Simulation summary

Experiment gives Fe (Im-3m) a shear modulus of 83 GPa (bcc), a Young's modulus of 197 GPa (bcc), a C11 of 241 GPa (α, 298 K), a C12 of 141 GPa (α, single crystal), a C44 of 121.9 GPa (measured constants extrapolated to 0 K) and a Poisson's ratio of 0.293 (bcc).
Q: What does MEAM (force field) give for bcc Fe (Im-3m, cubic)?
A: The G_VRH is 86.20 GPa, the Young's modulus (Voigt–Reuss–Hill average) is 221.9 GPa, the C11 is 242.3 GPa, the C12 is 139.0 GPa, the C44 is 121.5 GPa and the polycrystalline Poisson's ratio ν (Hill average) is 0.287.

Task: estimate the PBE result for BScN2 (P-4m2, tetragonal).
Answer: lowest ω_opt(Γ) (< 0 if imaginary) 198.0 cm⁻¹

Task: estimate the PBEsol result for InSc2BN4 (Cm) (-1.5% biaxial strain in the (010) plane).
Answer: hole effective mass (harmonic mean over directions) 1.316 mₑ, strain energy E_s 3.611 meV atom⁻¹ and avg. in-plane stress (+ = tension) -2.973 GPa

Task: estimate the GFN1-xTB (tight binding) result for B4N3P (Pmm2, orthorhombic) (+2.4% uniaxial strain along [010]).
Answer: calculated band gap E_g 2.83 eV

Q: What does vdW-DF-cx give for PbSrTa2O6 (P4/mmm, tetragonal) (remark: doubtful)?
A: The mean density of states in a window of roughly ±0.2 eV centred on E_F is 0.371 states/eV per atom.

Q: What does PBE give for SnSi4C5 (P3m1, trigonal) (at 6 GPa)?
A: The lattice constant a is 3.160 Å, the c lattice constant is 13.02 Å, the mass density is 4.294 g/cc, the average nearest-neighbour interatomic distance is 1.891 Å, the minimum first-shell distance around Si is 1.838 Å and the longest Si–neighbour distance in the first coordination sphere is 1.925 Å.

Q: What does PET-MAD-S 1.6 (machine-learned potential) give for Cd5HgS3Te3 (P3m1, trigonal)?
A: The lowest ω_opt(Γ) (< 0 if imaginary) is 13.39 cm⁻¹.

Q: What does PBE+D3(BJ) give for SnBi2P2I2 (R3m, rhombohedral) (at 3 GPa)?
A: The lattice constant a is 3.859 Å, the c lattice constant is 43.52 Å, the mass density is 7.567 g/cc, the average nearest-neighbour interatomic distance is 2.889 Å, the minimum first-shell distance around Bi is 2.674 Å and the longest Bi–neighbour distance in the first coordination sphere is 3.327 Å.

Q: What does PBEsol give for Mg3CdN2I2 (Cmm2, orthorhombic)?
A: The longest Mg–neighbour distance in the first coordination sphere is 2.051 Å.

Q: What does PBEsol give for tetragonal perovskite PbTiO3 (-2.25% uniaxial strain along [001], other dimensions held)?
A: The calculated smallest valence-to-conduction band gap at the same k-point is 2.814 eV.

Task: estimate the PBE result for GeSi3 (P3m1, trigonal).
Answer: C33 192.7 GPa and C44 46.91 GPa

Task: estimate the PBE result for a 2D form of ReSSe (on the lattice of WSSe).
Answer: mean density of states in a window of roughly ±0.2 eV centred on E_F 1.301 states/eV per atom

Q: What does PBEsol give for BaGa2Si2O8 (P-3)?
A: The electron band mass is 0.46 mₑ.

Task: estimate the PBEsol result for MgSnO2 (P21/m).
Answer: hole effective mass (harmonic mean over directions) 1.204 mₑ

Q: What does PBE give for Ir3Co (Cmmm, orthorhombic) (+2.25% biaxial strain in the (001) plane)?
A: The mean density of states in a window of roughly ±0.4 eV centred on E_F is 1.220 states/eV per atom and the largest local spin magnetic moment μ_spin is 1.580 μ_B.

Q: What does SCAN give for Zr2W3N5 (R-3m, rhombohedral)?
A: The mean density of states in a window of roughly ±0.2 eV centred on E_F is 0.490 states/eV per atom.

Task: estimate the r²SCAN result for Cd2SeTe (Cm, monoclinic) (+2% biaxial strain in the (001) plane).
Answer: atomic volume 32.7 A^3/atom

Task: estimate the PBE result for PbCo2CO (Fmmm) (on the lattice of BaCo2CO).
Answer: magnetic moment 0.06 μB per atom

Q: What does optB88-vdW give for CuAlTe2 (I-42d, tetragonal)?
A: The atomic volume is 28.0 A^3/atom.

Task: estimate the PBE result for In3GaP4 (Cm, monoclinic).
Answer: lowest ω_opt(Γ) (< 0 if imaginary) 53.34 cm⁻¹

Task: estimate the PBE result for MoW3 (Fm-3m, cubic) (on the lattice of Nb3Mo).
Answer: mean density of states in a window of roughly ±0.2 eV centred on E_F 0.552 states/eV per atom

Q: What does PET-OMat-S (machine-learned potential) give for Ba2Cu2PSb (P-6m2)?
A: The atomic volume is 26.7 A^3/atom.

Task: estimate the r2SCAN+rVV10 result for InBNSb (Cm, monoclinic) (at 1 GPa).
Answer: mean density of states in a window of roughly ±0.2 eV centred on E_F 0.300 states/eV per atom and average Fermi velocity 7.368 10⁵ m/s

Q: What does r2SCAN+rVV10 give for a 2D form of WMoS2Se2 (remark: doubtful)?
A: The electron affinity χ is 3.81 eV.